First-principles data

| Crystal | Space group | Case | Method | Mean atomic volume [Å³/atom] | measured |
|---|---|---|---|---|---|
| InN7Sc6 | Immm, orthorhombic | - | HISS | 11 | - |
| As4BGa2In | R3m, rhombohedral | -1.6% biaxial strain in the (0001) plane | DFT (r2SCAN) | 21 | - |
| OTi6 | Cmmm, orthorhombic | - | hybrid DFT (HSE06) | 15 | OTi6 (P-31m): volume = 15.43 Å³/atom (diffraction) |
| HfOSe | P4/nmm | - | hybrid DFT (HSE06) | 14 | - |
| HfO3Pb | R3m, rhombohedral | - | DFT (r2SCAN) | 14 | HfO3Pb (Pbam): volume = 14.12 Å³/atom (diffraction) |
| NaAlS2 | I-4m2 | - | DFT (r2SCAN) | 20 | - |
| CSi3 | P-6m2 | +1.5% biaxial strain in the (0001) plane | hybrid DFT (HSE06) | 15 | - |
| Cr3V | Immm, orthorhombic | - | DFT (PBEsol) | 12 | - |